Calculated properties

formula; symmetry; case; method; remark; result; experiment
ordered GaBr1.5I1.5; P-6; external pressure of 3 GPa; r2SCAN+D3(BJ); -; "a-axis lattice constant 6.778 angstrom; c lattice constant 6.336 angstrom; theoretical density 5.005 g/cc; mean nearest-neighbour distance 2.357 angstrom; average nearest-neighbor distance at the 3-coordinate Ga site 2.357 angstrom"; -
manganese cobalt germanide (Mn2CoGe); P4/mmm; (001) plane strained biaxially by +3%; DFT-LDA; -; "electronic density of states near the Fermi level (within about 0.2 eV) 0.955 states/eV per atom; average band velocity magnitude at E_F 1.885 10⁵ m/s; spin polarisation of the electronic states near the Fermi level -9.79 %; maximum local spin moment 2.631 Bohr magnetons"; -
molybdenum zirconium titanium oxide (MoZrTi2O8); P422; external pressure of 4.5 GPa; PBEsol+DMFT; -; "largest lasting magnetic moment of any d shell in the paramagnetic regime 1.796 Bohr magnetons; largest instantaneous d-electron local moment 2.151 Bohr magnetons"; -
SnGeBi4Se8; -; sheet, +2% in-plane biaxial strain; r2SCAN+D3(BJ); -; "mean nearest-neighbour distance 2.831 angstrom; thickness d from the bottommost to the topmost atom 10.63 angstrom; shortest Bi–X distance (X in the first shell) 2.849 angstrom; maximum first-shell Bi–neighbour separation r_max 3.095 angstrom"; -
Gd2Ag2In; P4/mbm; -; r²SCAN; -; total magnetic moment per atom 3.04 μB/atom; -
intermetallic V2Pd; Cmcm; -; r2SCAN+rVV10; doubtful: it includes the strain energy of another functional's geometry; E_form -0.13 eV per atom; -
Hf2FePdP2; P-4m2; -; DFT-LDA; -; directional harmonic mean hole mass ⟨1/m_h*⟩⁻¹ 0.845 m_0; -
KSrCO3F; P-6m2; -1% biaxial strain in the (0001) plane; GGA-PBEsol; -; "lowest Γ-point phonon frequency excluding acoustic modes (imaginary reported as negative) 70.64 cm^-1; average ε_∞ 2.387; direction-averaged n(0) 1.545; linear birefringence (e-ray index minus o-ray index) -0.123"; unstrained KSrCO3F (P-6m2): size of the birefringence = 0.1049 (at 1064 nm, refractive indices measured at five wavelengths)
krypton (Kr); P6_3/mmc; -; MS-B86bl; doubtful; directional harmonic mean hole mass ⟨1/m_h*⟩⁻¹ 3.434 m_0; -
intermetallic Hf3Co2Li3; P-62m; -; GGA-PBEsol; -; electronic density of states near the Fermi level (within about 0.2 eV) 0.778 states/eV per atom; -
SrZnSSe; R3m; -; HSE; -; calculated energy gap 2.69 eV; -
intermetallic CoNiGa2; P4/mmm; P4/mmm site ordering, fraction of unlike pairs = 11%; r²SCAN; -; total magnetic moment per atom 0.15 μB/atom; -
intermetallic Ti2Rh2In; P4/mbm; -; MACE-MPA-0 (machine-learned potential); -; atomic volume 16.4 Å³ per atom; -
Hf4B2GeZn; P-6m2; on the lattice of Hf4C2GeZn; WC; -; electronic density of states near the Fermi level (within about 0.2 eV) 0.572 states/eV per atom; -
germanium carbide (GeC); P3m1; -3% biaxial (0001) strain at constant perpendicular cell length; DFT-LDA; -; calculated energy gap 0.00 eV; -
intermetallic Sc3Ru2Zn4; C2/m; -; PET-OMat-S (machine-learned potential); -; bulk modulus B 94 GPa; -